Calculations on ordered ZnSe0.5Te0.5 in P3m1 with LDA yield a calculated electronic band gap of 0.49 eV. Experiment gives ZnSe0.5Te0.5 (alloy, F-43m) a band gap of 2.12 eV.
Calculations on ordered Cd0.5Zn0.5O in P3m1 (at 10 gigapascals) with WC yield a calculated electronic band gap of 0.00 eV.
Calculations on Au2AgSn intermetallic in Amm2 (under uniaxial strain of +4.5% in the [001] direction) with r2SCAN+D3(BJ) yield a calculated electronic band gap of 0.00 eV.
Calculations on a sheet of WS2 with GGA-PBE yield a calculated electronic band gap of 1.82 eV.
Calculations on 2H-tungsten diselenide in P6_3/mmc (at 6 gigapascals) with LDA (VWN) yield a calculated electronic band gap of 0.64 eV. When WSe2 (P63/mmc) is measured, the band gap is 1.2 eV (n-type).
With HSE06@PBE, we obtain for HfSi3C4 in P3m1 (at 15 gigapascals) a calculated electronic band gap of 1.77 eV.
With HSEsol, we obtain for TiSi2O6 in C222 (on the lattice of GeSi2O6) a calculated electronic band gap of 6.33 eV.
With rSCAN, we obtain for Ga4PAsSb2 in P3m1 a calculated electronic band gap of 0.00 eV.
Calculations on La3YO6 in P3m1 with PBE0 yield a calculated electronic band gap of 6.21 eV.
Calculations on TaCu in Pm-3m (started as P4/mmm) with GGA-PBE yield a calculated electronic band gap of 0.00 eV.
Calculations on tin(IV) iodide (SnI4) in P2/c with r2SCAN+rVV10 yield a calculated electronic band gap of 0.45 eV. Measurements on SnI4 (Pa-3) find an optical gap of 2.6 eV (film, UV-vis absorption).
Calculations on NaLi2F3 in I4/mmm (-1% uniaxial strain along [001]) with HSE06@PBE yield a calculated electronic band gap of 9.52 eV.
With GGA-PBE, we obtain for PdAg7 intermetallic in Pmm2 a calculated electronic band gap of 0.00 eV.
Calculations on GaB2N3 in Imm2 (+1.6% biaxial strain parallel to (001)) with HSE06@PBE yield a calculated electronic band gap of 4.32 eV.
Calculations on rhombohedral lithium niobate in R3c (under uniaxial strain of -1.5% in the [11-20] direction) with r²SCAN yield a calculated electronic band gap of 3.98 eV. Experiment gives unstrained LiNbO3 (R3c) a band gap of 4.0 eV (approximate value).
Calculations on NbReS2Se2 in R3m (+3% biaxial strain in the (0001) plane) with LDA (VWN) yield a calculated electronic band gap of 0.00 eV.
Calculations on ordered Sn0.25Ge0.625Si0.125 in P3m1 with PBE+D3(BJ) yield a calculated electronic band gap of 0.00 eV.
With HSE06@PBE, we obtain for Zn3S2Se in Cc (under uniaxial strain of -2.4% in the [100] direction) a calculated electronic band gap of 3.16 eV.
With GW (G0W0@PBE), we obtain for rock-salt PbSe in Fm-3m a calculated electronic band gap of 0.60 eV. Measurements on it find a band gap of 0.27 eV (approximate).
Calculations on CsRb in P4/mmm with PW91 yield a calculated electronic band gap of 0.00 eV.
With GGA-PBEsol, we obtain for cadmium manganese zinc telluride (CdMn2ZnTe4) in Cm (+1% biaxial strain parallel to (001)) (remark: doubtful: the gap is so narrow that the bands may be crossed or inverted) a calculated electronic band gap of 0.06 eV.
Calculations on cubic PbHfO3 in Pm-3m with HSE yield a calculated electronic band gap of 3.53 eV. In the lab, PbHfO3 (perovskite, Pbam) shows a band gap of 3.4 eV (optical measurement).
Calculations on Li2CuTeS3I in Cm (+2% biaxial strain parallel to (010)) with GGA-PBE yield a calculated electronic band gap of 1.06 eV.
With GGA-PBE, we obtain for lanthanum rhenium oxide (La3ReO8) in Cmcm (under +2.25% shear between [010] and [100]) a calculated electronic band gap of 1.91 eV.
Calculations on Pb2HfSnO6 in Pmm2 (on the lattice of Pb2TiSnO6) with HSE yield a calculated electronic band gap of 3.46 eV.
With PBE+rVV10L, we obtain for indium gallium phosphide (InGa2P3) in C222 a calculated electronic band gap of 1.17 eV.
Calculations on titanium tin sulfide (TiSn3S8) in R-3m with r²SCAN yield a calculated electronic band gap of 0.81 eV.
With rSCAN, we obtain for rubidium barium iodide (RbBaI3) in Pnma (at the lattice parameters of RbPbI3) a calculated electronic band gap of 3.63 eV.
With HSE, we obtain for titanium tin oxide (TiSnO4) in Cmmm a calculated electronic band gap of 3.24 eV.
With r2SCAN+rVV10, we obtain for hafnium zirconium titanium sulfide (Hf2ZrTiS8) in P2/m a calculated electronic band gap of 0.78 eV.
Calculations on a freestanding sheet of ordered HfSe0.75S1.25 (under an in-plane biaxial strain of +1.2%) with GGA-PBEsol yield a calculated electronic band gap of 0.76 eV.
Calculations on iron cobalt germanide (FeCoGe2) in P2_1 with LDA yield a calculated electronic band gap of 0.00 eV.